First-principles data

| Compound | Symmetry | Functional | Result | experimental value |
|---|---|---|---|---|
| rhombohedral KN3 | R-3m | HSE06 | cell volume per atom 20.9 Å³/atom | KN3 (I4/mcm): volume = 16.62 Å³/atom (diffraction) |
| cubic AgBiS2 | Fd-3m | PBE | computed E_g^dir 1.57 eV | - |